Calculated properties

ordered Al0.5In0.5N [P-4m2, tetragonal], +1% axial strain in the [100] direction | r2SCAN | unit-cell parameter c: 4.688 Å | density: 5.490 g/cm3 | mean nearest-neighbour (NN) spacing: 1.978 Å | shortest N–neighbor distance in the first coordination shell: 1.920 Å | maximum first-shell bond length around nitrogen: 2.146 Å | mean ε_trans: -0.280 %
BaGeO3 [R-3], +1% biaxial strain in the (11-20) plane | r2SCAN | unit-cell parameter c: 17.60 Å | density: 5.980 g/cm3 | mean nearest-neighbour (NN) spacing: 2.040 Å | shortest Ba–neighbor distance in the first coordination shell: 2.495 Å | maximum first-shell bond length around barium: 2.501 Å | strain perpendicular to the (11-20) plane: -0.774 % [observed: unstrained BaGeO3 (hexagonal): density = 4.73 g/cm³]
solid hydrogen peroxide (HO), (110)-plane biaxial strain: +2.4% | HSE06+D3 | unit-cell parameter c: 7.806 Å | density: 1.765 g/cm3 | mean nearest-neighbour (NN) spacing: 0.991 Å | shortest H–neighbor distance in the first coordination shell: 0.991 Å | maximum first-shell bond length around hydrogen: 0.991 Å | strain perpendicular to the (110) plane: -1.269 % [observed: unstrained HO (solid, P41212): density = 1.6436 g/cm³ (267 K); unstrained HO (tetragonal, P41212): a = 4.03, c = 8.04 Å]
Ge7Si3 [R3m], +1.6% biaxial strain in the (11-20) plane | r2SCAN | unit-cell parameter c: 49.21 Å | density: 4.377 g/cm3 | mean nearest-neighbour (NN) spacing: 2.424 Å | shortest Ge–neighbor distance in the first coordination shell: 2.426 Å | maximum first-shell bond length around germanium: 2.491 Å | strain perpendicular to the (11-20) plane: -0.607 %
MoO6TiV2 [R3, rhombohedral], (11-20)-plane biaxial strain: -2.4% | r2SCAN (remark: doubtful) | unit-cell parameter c: 13.96 Å | density: 5.529 g/cm3 | strain perpendicular to the (11-20) plane: 3.421 %
CaCuGa2Si [Imm2, orthorhombic] | r2SCAN (remark: doubtful: two programs disagree under PBEsol) | unit-cell parameter c: 10.54 Å | mean nearest-neighbour (NN) spacing: 2.582 Å
tetragonal BaMoO4, +2.4% axial strain in the [100] direction | r2SCAN | unit-cell parameter c: 12.68 Å | density: 4.882 g/cm3 | mean nearest-neighbour (NN) spacing: 1.933 Å | shortest Ba–neighbor distance in the first coordination shell: 2.732 Å | maximum first-shell bond length around barium: 2.812 Å | mean ε_trans: -0.911 % [observed: unstrained BaMoO4 (I41/a): density = 4.975 g/cm³ (298 K); unstrained BaMoO4 (scheelite, I41/a): a = 5.56, c = 12.76 Å]
yuanjiangite (AuSn), +2% axial strain in the [1-100] direction | r2SCAN | unit-cell parameter c: 5.574 Å | density: 11.36 g/cm3 | mean nearest-neighbour (NN) spacing: 2.834 Å | maximum first-shell bond length around gold: 2.890 Å | mean ε_trans: -0.746 % [observed: unstrained AuSn (P63/mmc): density = 11.833 g/cm³ (287.8 K, specific gravity of alloy at this composition); unstrained AuSn (δ, P63/mmc): a = 4.323, c = 5.517 Å]
OSn [Pmn21, orthorhombic], (001)-plane biaxial strain: +1% | r2SCAN+rVV10 (remark: doubtful) | unit-cell parameter c: 3.940 Å
AsBaGaRh2 [I4mm, tetragonal], (100)-plane biaxial strain: +0.5% | r2SCAN | unit-cell parameter c: 12.16 Å | density: 7.537 g/cm3 | mean nearest-neighbour (NN) spacing: 2.630 Å | shortest Rh–neighbor distance in the first coordination shell: 2.419 Å | maximum first-shell bond length around rhodium: 2.460 Å | strain perpendicular to the (100) plane: -0.362 %
chalcopyrite AgInTe2, (100)-plane biaxial strain: -2.4% | HSE06 | unit-cell parameter c: 12.52 Å | density: 5.905 g/cm3 | mean nearest-neighbour (NN) spacing: 2.796 Å | shortest In–neighbor distance in the first coordination shell: 2.797 Å | maximum first-shell bond length around indium: 2.800 Å | strain perpendicular to the (100) plane: 3.088 % [observed: unstrained AgInTe2 (I-42d): a = 6.443, c = 12.636 Å; unstrained AgInTe2 (chalcopyrite, I-42d): density = 6.12 g/cm³ (X-ray)]
In4AlPAs4 [R3m], -3% uniaxial strain along [11-20] | HSE06 | unit-cell parameter c: 52.10 Å | density: 5.146 g/cm3 | mean nearest-neighbour (NN) spacing: 2.547 Å | shortest Al–neighbor distance in the first coordination shell: 2.453 Å | maximum first-shell bond length around aluminum: 2.550 Å | mean ε_trans: 0.774 %
Au2Ti [I4/mmm, tetragonal], +0.8% axial strain in the [100] direction | r2SCAN | unit-cell parameter c: 8.585 Å | density: 14.50 g/cm3 | mean nearest-neighbour (NN) spacing: 2.808 Å | shortest Au–neighbor distance in the first coordination shell: 2.808 Å | maximum first-shell bond length around gold: 2.881 Å | mean ε_trans: -0.400 % [observed: unstrained Au2Ti (I4/mmm): c = 8.514 Å]
AlGa2Sb3 [I-4m2, tetragonal], +3.6% axial strain in the [100] direction | r2SCAN | unit-cell parameter c: 18.11 Å | density: 4.965 g/cm3 | mean nearest-neighbour (NN) spacing: 2.666 Å | shortest Sb–neighbor distance in the first coordination shell: 2.660 Å | maximum first-shell bond length around antimony: 2.702 Å | mean ε_trans: -0.846 %
CsF6Os [R-3, rhombohedral] | HSE06 | unit-cell parameter c: 8.267 Å | density: 4.610 g/cm3 | mean nearest-neighbour (NN) spacing: 2.045 Å [observed: c = 8.12 Å (powder XRD)]
β-cristobalite O2Si [I-42d, tetragonal], (100)-plane biaxial strain: +3% | r2SCAN | unit-cell parameter c: 7.545 Å | density: 2.061 g/cm3 | mean nearest-neighbour (NN) spacing: 1.614 Å | shortest Si–neighbor distance in the first coordination shell: 1.612 Å | maximum first-shell bond length around silicon: 1.617 Å [observed: unstrained O2Si (hexagonal): density = 2650 kg/m³ (298 K); unstrained O2Si (β-cristobalite, I-42d): a = 5.07, c = 7.17 Å]